Calculated properties

orthorhombic WMo₂ (Fmmm, #69) / DFT (PBEsol) / unit-cell edge length a 3.138 Å / unit cell dimension b 4.439 Å / c-axis lattice parameter 13.30 Å / density ρ 13.47 g cm⁻³ / mean nearest-neighbour (NN) spacing 2.711 Å / smallest first-neighbour distance of molybdenum 2.707 Å
Cs3BiSbBr9 (P3m1), -2.4% uniaxial strain along [1-100] / DFT (PBE) / unit-cell edge length a 8.055 Å / c-axis lattice parameter 10.08 Å / density ρ 4.182 g cm⁻³ / mean nearest-neighbour (NN) spacing 3.056 Å / smallest first-neighbour distance of bismuth 2.774 Å / maximum distance from Bi to its first-shell neighbors 2.998 Å
monoclinic In₂GaAlN₄ (Cm, #8), -1% uniaxial strain along [100] / DFT (PBE) / unit-cell edge length a 12.24 Å / unit cell dimension b 3.368 Å / c-axis lattice parameter 5.862 Å / density ρ 5.913 g cm⁻³ / mean nearest-neighbour (NN) spacing 1.985 Å / smallest first-neighbour distance of gallium 1.935 Å
Fe2CoNi (Pmmm), +1% biaxial strain in the (100) plane / DFT (PBEsol) / unit-cell edge length a 2.463 Å / unit cell dimension b 3.512 Å / c-axis lattice parameter 5.045 Å / density ρ 8.726 g cm⁻³ / mean nearest-neighbour (NN) spacing 2.463 Å / smallest first-neighbour distance of nickel 2.463 Å
CoPdSi2 (P21) / DFT (PBE) / unit-cell edge length a 4.640 Å / unit cell dimension b 4.663 Å / c-axis lattice parameter 4.654 Å / density ρ 7.309 g cm⁻³ / mean nearest-neighbour (NN) spacing 2.400 Å / interaxial angle β in the conventional cell 91.84 deg
Fe2RuPd2Ni3 (Pmm2), -0.75% biaxial strain in the (010) plane / DFT (PBE) / unit-cell edge length a 3.700 Å / unit cell dimension b 3.837 Å / c-axis lattice parameter 7.149 Å / density ρ 9.844 g cm⁻³ / mean nearest-neighbour (NN) spacing 2.514 Å / smallest first-neighbour distance of nickel 2.458 Å
MgZnO2 (P4/mmm) / DFT (PBE) / unit-cell edge length a 3.040 Å / c-axis lattice parameter 4.290 Å / density ρ 5.096 g cm⁻³ / mean nearest-neighbour (NN) spacing 2.145 Å / smallest first-neighbour distance of magnesium 2.145 Å / maximum distance from Mg to its first-shell neighbors 2.150 Å
rhombohedral Co₃PtGeSi₃ (R3, #146), +1.2% biaxial strain in the (0001) plane / DFT (PBE) / unit-cell edge length a 6.540 Å / c-axis lattice parameter 8.012 Å / density ρ 8.875 g cm⁻³ / mean nearest-neighbour (NN) spacing 2.377 Å / smallest first-neighbour distance of cobalt 2.357 Å / maximum distance from Co to its first-shell neighbors 2.880 Å
hexagonal TaSiC₂ (P6₃mc, #186), at 6 GPa / DFT (PBE) / unit-cell edge length a 3.180 Å / c-axis lattice parameter 11.02 Å / density ρ 8.016 g cm⁻³ / mean nearest-neighbour (NN) spacing 1.949 Å / smallest first-neighbour distance of carbon 1.916 Å / maximum distance from C to its first-shell neighbors 2.153 Å
tetragonal RbCaCr₄As₄ (P4/mmm, #123) / DFT (PBE) / unit-cell edge length a 4.107 Å / c-axis lattice parameter 12.88 Å
Ga4AlPAs4 (R3m) / DFT (PBEsol) / unit-cell edge length a 3.974 Å / c-axis lattice parameter 48.68 Å / density ρ 4.763 g cm⁻³ / mean nearest-neighbour (NN) spacing 2.421 Å / smallest first-neighbour distance of phosphorus 2.358 Å / maximum distance from P to its first-shell neighbors 2.408 Å
monoclinic GeSiN₂O (P2₁, #4), +0.75% biaxial strain in the (100) plane / DFT (PBE) / unit-cell edge length a 5.396 Å / unit cell dimension b 5.063 Å / c-axis lattice parameter 5.467 Å / density ρ 3.606 g cm⁻³ / mean nearest-neighbour (NN) spacing 1.709 Å / smallest first-neighbour distance of germanium 1.779 Å
cubic perovskite BaFeO₃, spins alternating (001) planes / DFT (PBE) / unit-cell edge length a 3.972 Å / density ρ 6.390 g cm⁻³ / mean nearest-neighbour (NN) spacing 2.147 Å [observed: BaFeO3 (cubic perovskite, Pm-3m): a = 3.97 Å (powder); BaFeO3 (perovskite type): density = 6.303 g/cm³ (X-ray cell volume)]
tetragonal Ti₄Co₅Ni (P4/mmm, #123) / DFT (PBEsol) / unit-cell edge length a 2.982 Å / c-axis lattice parameter 13.63 Å / density ρ 7.467 g cm⁻³ / mean nearest-neighbour (NN) spacing 2.484 Å
trigonal Mo₂S₂SeTe (P3m1, #156) / PBE+D3(BJ) / unit-cell edge length a 3.258 Å / c-axis lattice parameter 12.61 Å / density ρ 6.624 g cm⁻³ / mean nearest-neighbour (NN) spacing 2.499 Å / smallest first-neighbour distance of sulfur 2.425 Å / maximum distance from S to its first-shell neighbors 2.427 Å
orthorhombic NbWSi₂ (Pmmm, #47), at 3 GPa / DFT (r2SCAN) / unit-cell edge length a 3.366 Å / unit cell dimension b 3.846 Å / c-axis lattice parameter 4.549 Å / density ρ 9.388 g cm⁻³ / mean nearest-neighbour (NN) spacing 2.555 Å / average distance from the Nb site to its 12 nearest neighbors 2.788 Å
tetragonal ordered Zr₀.₅Ti₀.₅N (P4/mmm, #123) / DFT (PBEsol) / unit-cell edge length a 3.118 Å / c-axis lattice parameter 4.405 Å / density ρ 6.479 g cm⁻³ / mean nearest-neighbour (NN) spacing 2.203 Å
Si3Ge3N8 (Pm), +1.2% biaxial strain in the (001) plane / DFT (PBE) / unit-cell edge length a 7.962 Å / unit cell dimension b 3.050 Å / c-axis lattice parameter 7.869 Å / density ρ 4.167 g cm⁻³ / mean nearest-neighbour (NN) spacing 1.778 Å / smallest first-neighbour distance of silicon 1.736 Å
hexagonal SbB₂As₃ (P6̄m2, #187), +2% biaxial strain in the (0001) plane / PBE+D3(BJ) / unit-cell edge length a 3.510 Å / c-axis lattice parameter 24.19 Å / density ρ 4.735 g cm⁻³ / ε⊥ (normal to the (0001) plane) -0.450 %
tetragonal ordered Sc₀.₅Ga₀.₅N (P4̄m2, #115) / DFT (PBE) / unit-cell edge length a 3.348 Å / c-axis lattice parameter 4.722 Å / density ρ 4.476 g cm⁻³ / mean nearest-neighbour (NN) spacing 2.029 Å
WS3 (Pm-3m) / DFT (r2SCAN) / unit-cell edge length a 4.666 Å / density ρ 4.577 g cm⁻³ / mean nearest-neighbour (NN) spacing 2.333 Å / smallest first-neighbour distance of sulfur 2.333 Å / maximum distance from S to its first-shell neighbors 2.333 Å
monoclinic TaCrP₈ (C2, #5), +2% biaxial strain in the (001) plane / DFT (PBEsol) / unit-cell edge length a 5.371 Å / unit cell dimension b 11.23 Å / c-axis lattice parameter 5.782 Å / density ρ 4.905 g cm⁻³ / mean nearest-neighbour (NN) spacing 2.262 Å / smallest first-neighbour distance of phosphorus 2.217 Å
monoclinic ZrSnTe₄ (P2/m, #10) / rev-vdW-DF2 / unit-cell edge length a 6.496 Å / unit cell dimension b 3.955 Å / c-axis lattice parameter 7.417 Å / density ρ 6.277 g cm⁻³ / mean nearest-neighbour (NN) spacing 2.919 Å / interaxial angle β in the conventional cell 90.95 deg
PtSeS (P3m1), -1.5% biaxial strain in the (0001) plane / r²SCAN+D3(BJ) / unit-cell edge length a 3.580 Å / c-axis lattice parameter 16.11 Å / density ρ 8.529 g cm⁻³ / mean nearest-neighbour (NN) spacing 2.435 Å / smallest first-neighbour distance of sulfur 2.393 Å / maximum distance from S to its first-shell neighbors 2.402 Å
NbWTa2S3Te3Se2 (P3m1) / rVV10 / unit-cell edge length a 3.497 Å / c-axis lattice parameter 26.39 Å / density ρ 7.580 g cm⁻³ / mean nearest-neighbour (NN) spacing 2.619 Å / smallest first-neighbour distance of tungsten 2.595 Å / maximum distance from W to its first-shell neighbors 2.761 Å
monoclinic TiTaAl₆ (C2/m, #12), +2% biaxial strain in the (001) plane / DFT (PBEsol) / unit-cell edge length a 9.554 Å / unit cell dimension b 3.893 Å / c-axis lattice parameter 7.574 Å / density ρ 5.062 g cm⁻³ / mean nearest-neighbour (NN) spacing 2.708 Å / smallest first-neighbour distance of titanium 2.699 Å
delta3-MoN / DFT (PBE) / unit-cell edge length a 5.738 Å / c-axis lattice parameter 5.666 Å / density ρ 9.041 g cm⁻³ / mean nearest-neighbour (NN) spacing 2.148 Å / smallest first-neighbour distance of molybdenum 2.134 Å / maximum distance from Mo to its first-shell neighbors 2.225 Å [observed: a = 5.725, c = 5.608 Å (hexagonal, N superlattice); MoN (hexagonal): density = 9.18 g/cm³ (theoretical (full) density)]
GaAlN2 (P3m1) / DFT (PBEsol) / unit-cell edge length a 3.147 Å / c-axis lattice parameter 10.19 Å / density ρ 4.739 g cm⁻³ / mean nearest-neighbour (NN) spacing 1.912 Å / smallest first-neighbour distance of gallium 1.930 Å / maximum distance from Ga to its first-shell neighbors 1.964 Å
trigonal ZnSiSb₂ (P3m1, #156) / DFT (PBE) / unit-cell edge length a 4.318 Å / c-axis lattice parameter 7.093 Å / density ρ 4.886 g cm⁻³ / mean nearest-neighbour (NN) spacing 2.617 Å / smallest first-neighbour distance of silicon 2.582 Å / maximum distance from Si to its first-shell neighbors 2.720 Å
monoclinic Cr₃FeAs₄ (P2/m, #10) / DFT (PBEsol) / unit-cell edge length a 5.388 Å / unit cell dimension b 3.605 Å / c-axis lattice parameter 6.136 Å / density ρ 7.125 g cm⁻³ / mean nearest-neighbour (NN) spacing 2.441 Å / interaxial angle β in the conventional cell 90.20 deg
orthorhombic SrPbHfTiO₆ (Pmmm, #47), +1.5% biaxial strain in the (001) plane / DFT (PBEsol) / unit-cell edge length a 4.091 Å / unit cell dimension b 5.720 Å / c-axis lattice parameter 5.603 Å / density ρ 7.816 g cm⁻³ / mean nearest-neighbour (NN) spacing 2.148 Å / smallest first-neighbour distance of titanium 1.948 Å
orthorhombic Ga₄NAs₃ (Cmmm, #65), at 8 GPa / DFT (PBE) / unit-cell edge length a 7.413 Å / unit cell dimension b 10.01 Å / c-axis lattice parameter 3.420 Å / density ρ 6.773 g cm⁻³ / mean nearest-neighbour (NN) spacing 2.400 Å / smallest first-neighbour distance of gallium 2.269 Å